Computed values

1. orthorhombic Pt3Nb (space group Pmmn), +1% equibiaxial strain in (100): HSE06 theoretical band gap 0.0 eV
2. orthorhombic Ti3SiB (space group Cmcm): SevenNet-l3i5 (machine-learned potential) lowest optical phonon at the zone centre (negative if imaginary) 124.9 cm⁻¹
3. rhombohedral HgPb3Se2Te2 (space group R-3m): GFN1-xTB (tight binding) shear modulus (Hill average) 39.48 GPa, Young's modulus (Hill average) 102.8 GPa, elastic constant C11 127.5 GPa, elastic constant C12 47.75 GPa, elastic constant C13 76.89 GPa, elastic constant C33 124.9 GPa
4. orthorhombic RuTiZrPb3O9 (space group Amm2), (100) plane strained biaxially by +2.4%, remaining dimensions unchanged: r2SCAN+rVV10 density of states within about 0.4 eV of the Fermi level 0.120 states/eV per atom, spin polarisation near the Fermi level -91.13 %, largest spin moment on one atom 1.217 μB, energy relative to the unstrained cell 13.96 meV/atom, mean in-plane stress, positive in tension 6.524 GPa
5. cubic SnCuPd2 (space group Fm-3m): PBEsol+SOC density of states within about 0.2 eV of the Fermi level 0.393 states/eV per atom, mean Fermi velocity 8.943 10⁵ m/s
6. InGa5AsP5 (space group P3m1): PBEsol theoretical band gap 0.4 eV
7. quicklime: r2SCAN volume 14 Å³ per atom [experiment: volume = 13.94 Å³/atom (298 K, diffraction)]
8. rhombohedral Ga7As5Sb2 (space group R3m): r2SCAN energy of formation -0.4 eV per atom
9. rhombohedral SnMgNa2Cl6 (space group R3): GW (G₀W₀@HSE06) theoretical smallest direct gap 5.978 eV
10. hexagonal silica (space group P6_322), ε_[1-100] = -1%, uniaxial: r2SCAN energy relative to the unstrained cell 0.567 meV/atom, uniaxial stress, positive in tension -0.716 GPa
11. tetragonal MoIn (space group P4/nmm): HSE06 (remark: doubtful) mean Fermi velocity 5.927 10⁵ m/s
12. hexagonal CrW4NbN6 (space group P-6m2), treated as non-magnetic: r2SCAN density of states within about 0.4 eV of the Fermi level 0.598 states/eV per atom
13. hexagonal CdAuLa2Si2 (space group P-6m2): HSE06 density of states within about 0.2 eV of the Fermi level 0.585 states/eV per atom
14. orthorhombic ordered Hf1.5Zr0.5N2O (space group Amm2): rSCAN theoretical band gap 2.2 eV
15. cubic PbPdZr (space group F-43m), at the lattice parameters of TiPdPb: PBEsol Poisson's ratio (Hill average) 0.337, longitudinal speed of sound in a polycrystal 4.823 km/s, transverse speed of sound in a polycrystal 2.389 km/s, elastic Debye temperature 293.4 K
16. cubic strontium oxide (space group Pm-3m): r2SCANh theoretical smallest direct gap 4.144 eV [experiment: SrO (Fm-3m): smallest direct gap = 5.79 eV (at X, at an unstated temperature, by optical measurements, on a single crystal)]
17. monoclinic TaBiPb2O6 (space group C2/m), (100) plane strained biaxially by -3%, remaining dimensions unchanged: HSE06@PBE theoretical smallest direct gap 3.132 eV
18. orthorhombic IrTiGe (space group Pnma): LDA+SOC density of states within about 0.4 eV of the Fermi level 0.700 states/eV per atom
19. tetragonal AuPt4Mn5 (space group P4/mmm), ferromagnetic (110) sheets with alternating magnetization: PBEsol volume 14 Å³ per atom
20. monoclinic ordered MgTe0.375Se0.625 (space group Cm): rVV10 (remark: without LO-TO splitting) top optical phonon 315 cm⁻¹
21. cubic InSc3O (space group Pm-3m), ε_[111] = +1.5%, uniaxial: HSE06 density of states within about 0.2 eV of the Fermi level 0.511 states/eV per atom
22. AlAsSSe3 (space group P1): MACE-MPA-0+D3(BJ) (machine-learned potential) bulk modulus 23 GPa
23. TiSiC2 (space group R3m), R3m order with 50% unlike pairs: PBEsol energy relative to the R3m order with 25% unlike pairs 47.42 meV/atom
24. monoclinic Sn2InAg8 (space group C2/m): PBEsol density of states within about 0.4 eV of the Fermi level 0.299 states/eV per atom